{"formula": "Ir3Si2", "sg": "P-3m1", "xc": "DFT (r2SCAN)", "formation energy [eV per atom]": -0.68}
{"formula": "GaN", "sg": "P4/nmm", "xc": "r2SCAN+rVV10", "formation energy [eV per atom]": 0.08, "observed": "GaN (P63mc): formation enthalpy -100 kJ/mol"}
{"formula": "Li2MgTa2Nb2O8", "sg": "Pm", "xc": "DFT (r2SCAN)", "formation energy [eV per atom]": -2.66}
{"formula": "Ba2Ge", "sg": "Pnma", "xc": "DFT (r2SCAN)", "formation energy [eV per atom]": -0.64}
{"formula": "Re2AgB3", "sg": "P-3m1", "case": "no spin", "xc": "r2SCAN+rVV10", "formation energy [eV per atom]": -0.30}
{"formula": "SrCuPF", "sg": "P4/nmm", "xc": "r2SCAN+rVV10", "formation energy [eV per atom]": -2.04}
{"formula": "InBr3", "sg": "Fddd", "xc": "DFT (r2SCAN)", "formation energy [eV per atom]": -1.02, "observed": "InBr3 (C2/m): formation enthalpy -98.2 kcal/mol (298 K)"}
{"formula": "chalcopyrite BeCN2", "sg": "I-42d", "xc": "hybrid DFT (HSE06)", "formation energy [eV per atom]": -0.44}
{"formula": "K2AgGaAs2", "sg": "Ibam", "xc": "r2SCAN+rVV10", "formation energy [eV per atom]": -0.48}
{"formula": "SrCu4Zn2", "sg": "Pnma", "xc": "DFT (r2SCAN)", "formation energy [eV per atom]": -0.08}
{"formula": "1T-TaSe2", "xc": "vdW-DF-cx", "formation energy [eV per atom]": -0.80}
{"formula": "SiB6", "sg": "R-3m", "xc": "DFT-PBEsol", "formation energy [eV per atom]": 0.07, "observed": "SiB6 (phase not stated): formation enthalpy -122 kJ/mol"}
{"formula": "Ca4ZrIr", "sg": "P4/nmm", "xc": "DFT-PBEsol", "formation energy [eV per atom]": -0.25}
{"formula": "ordered Hf0.5Zr0.5O2", "sg": "Cmmm", "xc": "DFT (r2SCAN)", "formation energy [eV per atom]": -3.72}
{"formula": "LaGdCuTiO6", "sg": "P21", "xc": "hybrid DFT (HSE06)", "formation energy [eV per atom]": -2.91}
{"formula": "HfTe5", "sg": "Cmcm", "xc": "vdW-DF3-opt2", "formation energy [eV per atom]": -0.37}